Simulation summary

We ran PBEsol on V2CGe MAX phase (under an applied pressure of 3 GPa) and found that its phonon-limited in-plane resistivity ρab at room temperature is 19.91 μΩ·cm, its phonon-induced electrical resistivity in the c direction at room temperature is 27.15 μΩ·cm, its electron-phonon coupling strength λ is 0.441 and its electron mean free path (EMFP) at room temperature is 5.073 nm. As measured, V2CGe (P63/mmc) at ambient pressure has a resistivity of 21 μΩ cm (295 K) and a resistivity of 36 μΩ cm (300 K).

When MgCd4S5 (space group #160) (biaxial ε∥ = -1.2%, (11-20) plane) is calculated with HSE06, the calculated energy gap is 2.35 eV.